DFT results

GGA-PBE gives GeZr₂SiO₈ (Cmm2, #35) (keeping the HfZr₂SiO₈ lattice) (remark: without LO-TO splitting) a highest optical phonon frequency at Γ of 735 cm⁻¹.
PET-OMAD-S (machine-learned potential) predicts that hafnium tantalum silicide (HfTaSi₄) (F222, #22) (remark: without LO-TO splitting) has a highest optical phonon frequency at Γ of 392 cm⁻¹.
Measurements on ZrSiO4 (zircon, tetragonal, I41/amd) find a highest zone-centre phonon of 1008 cm⁻¹ (Raman spectroscopy). CHGNet 0.3.0 (machine-learned potential) predicts that ZrSiO₄ (zirconium silicate) (Cmmm, #65) (remark: without LO-TO splitting) has a highest optical phonon frequency at Γ of 864 cm⁻¹.
As measured, Li2CO3 (C2/c) has a highest zone-centre phonon of 1468 cm⁻¹ (powder, ATR infrared spectroscopy). GGA-PBE predicts that Li2CO3 (C2/m) (remark: without LO-TO splitting) has a highest optical phonon frequency at Γ of 1447 cm⁻¹.
SevenNet-l3i5 (machine-learned potential) gives Zn₅S₂Se₂Te (Imm2, #44) (remark: without LO-TO splitting) a highest optical phonon frequency at Γ of 285 cm⁻¹.
GGA-PBE gives a sheet of BSb (+2% biaxial strain in its plane) (remark: without LO-TO splitting) a highest optical phonon frequency at Γ of 648 cm⁻¹.
SevenNet-l3i5 (machine-learned potential) predicts that marcasite-type ruthenium diarsenide (Pnnm, #58) ([010] axis strained uniaxially by +1.5%) (remark: without LO-TO splitting) has a highest optical phonon frequency at Γ of 292 cm⁻¹.
In the lab, GaSb (F-43m) shows a highest zone-centre phonon of 226 cm⁻¹ (by Raman scattering, on a bulk sample). SevenNet-0 (machine-learned potential) predicts that wurtzite GaSb (P63mc) (-1.5% uniaxial strain along [11-20], other dimensions held) (remark: without LO-TO splitting) has a highest optical phonon frequency at Γ of 187 cm⁻¹.
MACE-MPA-0 (machine-learned potential) gives intermetallic Mo₃Ni (Pm-3m, #221) (remark: without LO-TO splitting) a highest optical phonon frequency at Γ of 203 cm⁻¹.
GGA-PBEsol gives Sb₅Al₃P₄As₄ (P1, #1) (remark: without LO-TO splitting) a highest optical phonon frequency at Γ of 435 cm⁻¹.
r2SCAN meta-GGA predicts that tin zinc oxide (SnZn₃O₄) (C2/m, #12) (remark: without LO-TO splitting) has a highest optical phonon frequency at Γ of 497 cm⁻¹.
GGA-PBEsol gives GaAl3N4 (P-43m) (+3.6% shear strain between [001] and [110]) (remark: without LO-TO splitting) a highest optical phonon frequency at Γ of 709 cm⁻¹.
GGA-PBEsol predicts that MgHfO₃ (magnesium hafnate) (R32, #155) (remark: without LO-TO splitting) has a highest optical phonon frequency at Γ of 700 cm⁻¹.
PET-MAD-S 1.6 (machine-learned potential) gives ordered AlP₀.₂₅Sb₀.₇₅ (P-4m2, #115) ([001]–[110] shear strain: +3%) (remark: without LO-TO splitting) a highest optical phonon frequency at Γ of 386 cm⁻¹.
MACE-MPA-0 (machine-learned potential) gives iridium mercury oxide (Ir₂Hg₂O₇) (Fd-3m, #227) (remark: without LO-TO splitting) a highest optical phonon frequency at Γ of 607 cm⁻¹.
PET-MAD-S 1.6 (machine-learned potential) gives Sm-type lithium (+2% [0001] uniaxial strain, lateral dimensions fixed) (remark: without LO-TO splitting) a highest optical phonon frequency at Γ of 260 cm⁻¹.